ordered Zr₀.₂₅Hf₀.₇₅Si [Pm] by r2SCAN => volume 17.1 Å³/atom
GaAl₂N₃ [Cm], Cm order with 44% unlike pairs by PET-OMat-S (machine-learned potential) => volume 11.0 Å³/atom
CaZnH₄ [Cmmm] by PBE => volume 11.4 Å³/atom
ordered In₀.₅Ga₀.₅FeO₃ [P3̄m1], spins ferromagnetic by PBEsol => volume 10.5 Å³/atom
ordered Mo₀.₅W₀.₅ [Cmmm] by PBEsol => volume 15.6 Å³/atom
Mn₃Co₃Ni₂N₂ [P4mm] by PET-OMat-S (machine-learned potential) => volume 10.7 Å³/atom
PbSiCSn [R3m] by rev-vdW-DF2 => volume 20.7 Å³/atom
Sr2ZrRuO6 [P4/mmm] by MACE-MPA-0 (machine-learned potential) (remark: not the ground state) => volume 13.8 Å³/atom
TaNbVC₂ [R3m] by PBE => volume 12.0 Å³/atom
rhombohedral graphite (C) [R3̄m], started as R-3m (form 1) by rev-vdW-DF2 => volume 8.7 Å³/atom; vs measured: volume 8.74 Å³/atom (diffraction)
TiSe [Pnma] by PBEsol => volume 16.9 Å³/atom; vs measured: volume 17.56 Å³/atom (diffraction)
Si4Ge3Sn [Cm], +2.4% uniaxial strain along [010] by GFN1-xTB (tight binding) => volume 24.0 Å³/atom